## InS (indium(II) sulfide) (space group #71)
DFT-r2SCAN results
volume: 26.6 Å3/atom
measured: InS (Pnnm): volume = 23.29 Å³/atom (diffraction)

## Bi2OF4 (space group R-3m), (0001) surface
r2SCAN+rVV10 results
γ_surf: 0.23 J/m²

## ZrSn3O8 (space group P2)
DFT-r2SCAN results
lattice thermal conductivity along the a axis at 300 K from the Boltzmann transport equation with r2SCAN: 16.36 W m⁻¹ K⁻¹
b-axis lattice thermal conductivity at 300 K from the Boltzmann transport equation with r2SCAN: 13.35 W m⁻¹ K⁻¹
lattice thermal conductivity along the c axis at 300 K (BTE, r2SCAN): 17.40 W m⁻¹ K⁻¹
Λ50 at 300 K (phonon BTE, r2SCAN): 70.3 nm
average lattice thermal conductivity κL at 300 K without isotope scattering (Boltzmann transport equation, r2SCAN): 16.05 W m⁻¹ K⁻¹
four-phonon scattering fraction for heat-carrying modes at 300 K from the Boltzmann transport equation with r2SCAN: 2.0 %

## Mg2HfZr3N6 (space group C2/m), wavelength: 555, thickness: 200
DFT-PBEsol results
minimum principal-axis plasma energy ħω_p,min: 4.81 eV
principal plasma energy ratio ħω_p,mid/ħω_p,max: 0.99
transparency bandwidth above the lowest plasmon energy: 0.00 eV
reflectance (555 nm): 14 %
localized surface plasmon resonance quality factor −ε1/ε2 at 555 nm: 0.00
CIE 1976 lightness (L*): 45

## ZnPt₄Si₃ (space group #31), (010) face
DFT-PBEsol results
γ_surf: 1.71 J/m²

## RuNb₂B₂ (space group #128)
isotropic Eliashberg theory in r2SCAN results
superconducting critical temperature Tc from the isotropic Eliashberg equations: 4.1 K

## Cs2KScB2O6 (space group P21), temperature: 300
Boltzmann equation in PET-MAD, on a structure that the potential relaxed and DFT didn't results
orientationally averaged κph at T = 300 K from the BTE with MLIP force constants: 0.61 W m⁻¹ K⁻¹
highest principal lattice thermal conductivity at 300 K from the Peierls–Boltzmann equation with a machine-learned force field: 0.68 W m⁻¹ K⁻¹
LTC in the most thermally resistive direction at 300 K from the phonon Boltzmann equation with MLIP force constants: 0.50 W m⁻¹ K⁻¹
lattice thermal conductivity anisotropy ratio κ_max/κ_min at 300 K (BTE, machine-learned potential): 1.35
isotopically pure mean κL at 300 K (MLIP, BTE): 0.61 W m⁻¹ K⁻¹
mean ratio of phonon linewidth to phonon frequency at 300 K from the Boltzmann equation with MLIP force constants: 5.71 %

## Mg3Ni4O8 (space group P23), temperature: 300
Boltzmann equation in PET-OMat, on a structure that the potential relaxed and DFT didn't results
orientationally averaged κph at T = 300 K from the BTE with MLIP force constants: 11.15 W m⁻¹ K⁻¹
highest principal lattice thermal conductivity at 300 K from the Peierls–Boltzmann equation with a machine-learned force field: 11.15 W m⁻¹ K⁻¹
LTC in the most thermally resistive direction at 300 K from the phonon Boltzmann equation with MLIP force constants: 11.15 W m⁻¹ K⁻¹
lattice thermal conductivity anisotropy ratio κ_max/κ_min at 300 K (BTE, machine-learned potential): 1.00
isotopically pure mean κL at 300 K (MLIP, BTE): 11.24 W m⁻¹ K⁻¹
mean ratio of phonon linewidth to phonon frequency at 300 K from the Boltzmann equation with MLIP force constants: 1.39 %

## KNaLiP7 (space group P212121)
DFT-r2SCAN results
volume: 24.4 Å3/atom

## Sr6Cu2O9 (space group P4/mnc)
r2SCAN+U results
ρ: 5.19 g/cm3
formation energy ΔEcp relative to the most competing phases: 56 meV/atom

## ordered Cs₀.₅Na₃.₅Br (space group #123), (001) face
r2SCAN+rVV10 results
γ_surf: 0.25 J/m²

## ordered Mg₀.₂₅Zn₀.₇₅Se (space group #121)
r2SCAN, averaged at 300 K, over all directions results
average effective mass of holes: 0.80 m_0